## ScMoGe (P-62m)
DFT (r2SCAN) results
bulk modulus B: 142 GPa

## Sr3In2 (I4/mmm)
r2SCAN+rVV10 results
bulk modulus B: 24 GPa

## Pb3(BO3)2 (C2/m)
DFT (r2SCAN) results
bulk modulus B: 37 GPa

## Bi3Te2Se (P-3m1)
DFT (r2SCAN) results
bulk modulus B: 23 GPa

## Ir5Sn7 (I4mm)
DFT (r2SCAN) results
bulk modulus B: 156 GPa

## Nb2Ni5 (Ibam)
DFT (r2SCAN) results
bulk modulus B: 225 GPa

## perovskite Ti3AlN
DFT (r2SCAN) results
bulk modulus B: 174 GPa

## HfNi4P2 (P42/mnm)
DFT (r2SCAN) results
bulk modulus B: 216 GPa

## VCoGe (Pnma)
DFT (r2SCAN) results
bulk modulus B: 163 GPa

## MoB2 (P63/mmc)
r2SCAN+rVV10 results
bulk modulus B: 297 GPa
measured: MoB2 (R-3m): bulk modulus 314 GPa (powder, synchrotron XRD in diamond anvil cell to 24.1 GPa)

## SrRh4Si3 (P21/m)
DFT (r2SCAN) results
bulk modulus B: 153 GPa

## Y4P3Se (I4/mmm)
DFT (r2SCAN) results
bulk modulus B: 90 GPa

## Na2ZnSi2O6 (C2/c)
DFT (r2SCAN) results
bulk modulus B: 77 GPa

## TcZnSn4 (I4/mcm)
DFT (r2SCAN) results
bulk modulus B: 93 GPa

## Cu2InAlSeS3 (P1)
DFT (r2SCAN) results
bulk modulus B: 76 GPa

## Ba5Te3I3 (C2/m)
DFT (r2SCAN) results
bulk modulus B: 21 GPa

## UTcC2 (Pnma)
DFT (r2SCAN) results
bulk modulus B: 258 GPa

## Ta2Al4C5 (R-3m)
DFT (r2SCAN) results
bulk modulus B: 223 GPa

## CaSb4Te7 (P-3m1)
r2SCAN+rVV10 results
bulk modulus B: 32 GPa

## YOsB2 (Pnma)
DFT (r2SCAN) results
bulk modulus B: 215 GPa

## ScTa5C5 (C2/m)
DFT (r2SCAN) results
bulk modulus B: 279 GPa

## Ba3NbAs3O (Pnma)
DFT (r2SCAN) results
bulk modulus B: 41 GPa

## HoIn3 (Pm-3m)
DFT (r2SCAN) results
bulk modulus B: 63 GPa

## Heusler Ni2TaAl
DFT (r2SCAN) results
bulk modulus B: 211 GPa